DFT results

C9H9NO2 (P-1, #2), -2.4% isotropic strain within the (001) plane
functional: r2SCAN+D3(BJ)
volume: 8.5 Å³/atom
expt.: unstrained C9H9NO2 (P-1): volume = 9.22 Å³/atom (150 K, diffraction)

CrAlF6 (Fm-3m)
functional: HISS
calculated band gap: 6.85 eV

C6H6N4O2 (P-1, #2), +1.5% isotropic strain within the (001) plane
functional: HSE06+D3
calculated band gap: 3.97 eV

PtHf4Se5Te5 (P3m1, #156)
functional: r2SCAN+rVV10
density: 7.866 g/cm³
mean distance to the nearest neighbour: 2.724 Å
lattice constant a: 3.856 Å
lattice constant c: 31.84 Å
mean distance from the Pt site to its 6 nearest neighbours: 2.604 Å